Task: estimate the DFT-PBEsol result for nickel(II) selenide (Fm-3m) (+1.5% (001) biaxial strain).
Answer: density of states within about 0.2 eV of the Fermi level 0.747 states/eV per atom, mean Fermi velocity 6.894 10⁵ m/s, energy relative to the unstrained cell 5.478 meV/atom and mean in-plane stress, positive in tension 3.968 GPa

Q: What does DFT-PBEsol give for cubic SrHfO3 (Pm-3m)?
A: The calculated smallest direct gap is 4.070 eV.
Experiment gives SrHfO3 (Pnma) a band gap of 6.1 eV (film, spectroscopic ellipsometry).